Simulation summary

DFT-PBEsol run on cinnabar-type HgO finished: atomic volume = 16 Å³/atom; vs measured: HgO (Imm2): volume = 16.13 Å³/atom (diffraction)
DFT-HSE06 run on monoclinic CsRbAu₂Cl₂F₄ (Cm) finished: computed band-gap energy = 2.7 eV
PET-OMAD-S (machine-learned potential) run on tetragonal MgBeSi₂P₄ (I-4) (remark: doubtful: the cell and its end members may not have kept one structure) finished: excess enthalpy over a mechanical mixture of I-42d MgSiP₂ and I-42d BeSiP₂ = 47.54 meV per atom
DFT-PBEsol run on tetragonal CsLiHgTe₂ (I-4m2) finished: min. optical phonon freq. at Γ (imag. as negative) = 42.59 cm^-1
Hartree-Fock+SOC run on GaGeP (P3m1), +3% shear strain between [0001] and [11-20] finished: min. optical phonon freq. at Γ (imag. as negative) = 81.43 cm^-1
DFT-HSE06 run on monoclinic ScAg₃As₂O₈ (C2/m) finished: computed minimum direct band gap = 2.836 eV
optPBE-vdW run on orthorhombic LiAgGeO₃ (P2₁2₁2₁) finished: hole effective mass (harmonic mean over directions) = 2.757 m₀
PET-MAD-S 1.6 (machine-learned potential) run on monoclinic PbSn₂ZnS₄ (Cm), (100)-plane biaxial strain: +1.5% finished: atomic volume = 26 Å³/atom
EAM (force field) run on tetragonal FePtAl₂ (P4/mmm) (remark: without LO-TO splitting) finished: highest phonon wavenumber at q = 0 (without LO–TO splitting) = 307 cm^-1
SCAN+rVV10 run on cubic ZrRuTe (F-43m) finished: computed minimum direct band gap = 1.214 eV
DFT-r2SCAN run on tetragonal GaAl₃N₄ (P-4m2), (100)-plane biaxial strain: +2% (remark: without LO-TO splitting) finished: highest phonon wavenumber at q = 0 (without LO–TO splitting) = 816 cm^-1
PET-OMAD-S (machine-learned potential) run on MgWRh2 (P4/mmm) (remark: without LO-TO splitting) finished: highest phonon wavenumber at q = 0 (without LO–TO splitting) = 293 cm^-1
DFT (LDA) run on orthorhombic Ba₂PdO₄ (Cmmm) (remark: without LO-TO splitting) finished: highest phonon wavenumber at q = 0 (without LO–TO splitting) = 501 cm^-1
DFT-PBEsol run on tetragonal BeCu₂SnTe₄ (I-4) finished: GH = 25.58 GPa, Young's modulus E in the Hill approximation = 66.60 GPa, elastic stiffness coefficient c11 = 78.79 GPa, elastic stiffness coefficient c12 = 45.39 GPa, elastic stiffness coefficient c13 = 44.38 GPa, elastic stiffness coefficient c33 = 77.64 GPa
DFT-r2SCAN run on triclinic AgMnInS₃ (P1) finished: electron effective mass m* = 0.23 m₀
DFT-PBEsol run on monoclinic Ba₂CaNbO₆ (C2/m), -4.5% [100] uniaxial strain, lateral dimensions fixed (remark: without LO-TO splitting) finished: highest phonon wavenumber at q = 0 (without LO–TO splitting) = 770 cm^-1
BLYP run on orthorhombic ZnSi (Pnma) finished: density of states within about 0.4 eV of the Fermi energy = 0.254 states/eV per atom
MACE-MPA-0 (machine-learned potential) run on monoclinic Mg₂Ge₄S₃Se₃ (Cm) finished: formation energy = -0.5 eV atom⁻¹
DFT-PBEsol run on orthorhombic Pb₅Se₃Te₂ (Immm) finished: atomic volume = 30 Å³/atom
DFT-r2SCAN run on tetragonal VPd₂Au (P4/mmm), uniaxially strained by -1.5% along [100] (remark: doubtful) finished: E(ε) − E(0) = 2.637 meV per atom
DFT-PBEsol run on orthorhombic SnVGe₂ (Pmc2₁), lattice parameters set to SnSiGe₂ values finished: magnetic moment = 0.2 μB/atom
DFT-PBEsol run on orthorhombic MgZnS₂ (Pna2₁), (001)-plane biaxial strain: -0.5% finished: min. optical phonon freq. at Γ (imag. as negative) = 70.17 cm^-1, relative permittivity εr (electronic contribution, averaged over directions) = 4.987, static refractive index n(0) averaged over directions = 2.233
DFT-PBEsol run on Ag2ZnSiS2Se2 (C2) finished: electron effective mass m* = 0.14 m₀
SevenNet-0 (machine-learned potential) run on trigonal Cd₃Mg₃S₅Te (P3m1) finished: GH = 14.56 GPa, Young's modulus E in the Hill approximation = 39.64 GPa, elastic stiffness coefficient c11 = 67.28 GPa, elastic stiffness coefficient c12 = 39.23 GPa, elastic stiffness coefficient c13 = 34.61 GPa, elastic stiffness coefficient c33 = 78.50 GPa
DD-RSH-CAM run on tetragonal RbNaCd₂P₂ (P4mm) finished: computed minimum direct band gap = 0.973 eV
SOGGA run on Sr2Hf3O8 (C2/m) finished: hole effective mass (harmonic mean over directions) = 2.430 m₀
WC run on orthorhombic Zr₄RhCu (Cmmm) finished: atomic volume = 19 Å³/atom
DFT-PBEsol run on NbAgCo4 (F-43m) finished: density of states within about 0.4 eV of the Fermi energy = 1.299 states/eV per atom, spin polarization near the Fermi level = -47.82 %, largest on-site spin moment = 0.834 μ_B
DFT-HSE06 run on tetragonal LaFeGe (I4₁md) (remark: not the ground state) finished: largest on-site spin moment = 3.345 μ_B
r2SCAN+SOC run on hexagonal SrPt₂Zn₃ (P6/mmm) finished: formation energy = -0.6 eV atom⁻¹
MACE-MPA-0 (machine-learned potential) run on cubic CuBC₄N₄ (P-43m), uniaxially strained by -3% along [001] finished: atomic volume = 15 Å³/atom
PET-MAD-S 1.6 (machine-learned potential) run on tetragonal InAlAsP (P-4m2) finished: κl,avg (300 K) = 21.28 W/(m·K), κL perpendicular to c at 300 K = 24.80 W/(m·K), κL along the c axis at 300 K = 14.26 W/(m·K), Tr(κL)/3 at 300 K with zero isotopic mass variance = 21.33 W/(m·K)